DFT results

GaInNAs (space group Pmn21), -3% biaxial strain in the (001) plane, other dimensions held
functional: r2SCAN
calculated band gap Eg: 0.0 eV

hexagonal lithium peroxide, +1% (11-20) biaxial strain
functional: GLLB-SC
calculated band gap Eg: 4.3 eV
experimental value: unstrained LiO (P63/mmc): optical gap 3.0 eV (powder, 295 K, UV/Vis diffuse reflectance)

2H-Si0.5Ge0.5, +2.4% (0001) biaxial strain
functional: HSE06
calculated band gap Eg: 0.7 eV
experimental value: Si0.5Ge0.5 (alloy, amorphous): optical gap 1.43 eV (film, hydrogenated a-Si,Ge:H, about 50 at.% Ge, magnetron sputtered, Tauc plot)

Mg3ZnSr3Si2 (space group P-62m, No. 189)
functional: HSE06
calculated band gap Eg: 0.0 eV

Ga5PAs4 (space group Imm2), on the lattice of In5PAs4
functional: HSE06
calculated band gap Eg: 0.0 eV
experimental value: unstrained Ga5PAs4 (alloy, F-43m): band gap 1.62 eV (300 K)

HgTe (space group F-43m), at 2 GPa
functional: HISS
calculated band gap Eg: 0.4 eV
experimental value: HgTe (F-43m) at ambient pressure: band gap 0 eV (a semimetal, at an unstated temperature)

SnInScSrO6 (space group R3, No. 146)
functional: DD-PBE0
calculated band gap Eg: 4.8 eV

ZnSe (zinc selenide) (space group P42/mnm, No. 136)
functional: HSE06
calculated band gap Eg: 2.6 eV
experimental value: ZnSe (cubic, F-43m): band gap 2.6 eV

Sn2AlAg3Sr6 (space group C2, No. 5), under uniaxial strain of -1% in the [001] direction
functional: HSE06
calculated band gap Eg: 0.0 eV

FrK2F3 (space group P-3m1), -1.2% uniaxial strain along [0001]
functional: HSE06
calculated band gap Eg: 7.1 eV

Sr4Te3 (space group R-3m, No. 166), at 2 GPa
functional: r²SCAN+rVV10
calculated band gap Eg: 0.0 eV

ZrNi5 (space group Cmmm), +0.8% uniaxial strain along [010]
functional: HISS
calculated band gap Eg: 0.0 eV
experimental value: unstrained ZrNi5 (AuBe5 type, F-43m): band gap 0 eV (a metal, no gap)

ZnBa2O3 (space group Pnma, No. 62)
functional: HSE06
calculated band gap Eg: 4.1 eV

ZnAg2La (space group R-3m, No. 166)
functional: LAK
calculated band gap Eg: 0.0 eV

TiFeNaS4 (space group Cm, No. 8), at 2.5 GPa
functional: optB86b-vdW
calculated band gap Eg: 0.0 eV

Ga4TeSeS2 (space group Cm), -1% biaxial strain in the (100) plane
functional: HSE06+D3(BJ)
calculated band gap Eg: 1.8 eV

LuYKF7 (space group Amm2, No. 38)
functional: HSE06
calculated band gap Eg: 8.6 eV

Al4Nb (space group R-3m, No. 166)
functional: r²SCAN+SOC
calculated band gap Eg: 0.0 eV

ZrMg2O4 (space group C2/m, No. 12)
functional: QSGW
calculated band gap Eg: 7.4 eV

SnCa3Se4 (space group Cmmm, No. 65)
functional: r2SCAN
calculated band gap Eg: 2.1 eV

AuSc2Mg (space group P4/mmm, No. 123)
functional: HSE03+SOC
calculated band gap Eg: 0.0 eV

AuN2Te (space group P-1, No. 2)
functional: DSH+SOC
calculated band gap Eg: 1.5 eV

MgLaAuP2 (space group P3m1)
functional: MVS
calculated band gap Eg: 0.7 eV

ordered Ga0.2Sc0.6In0.2N (space group Imm2, No. 44)
functional: r2SCAN
calculated band gap Eg: 1.6 eV